First-principles data

1. Ba2NiWO6 (Fm-3m): BEEF-vdW lattice parameter a 8.172 Å [lab value: a = 8.067 Å (powder XRD)]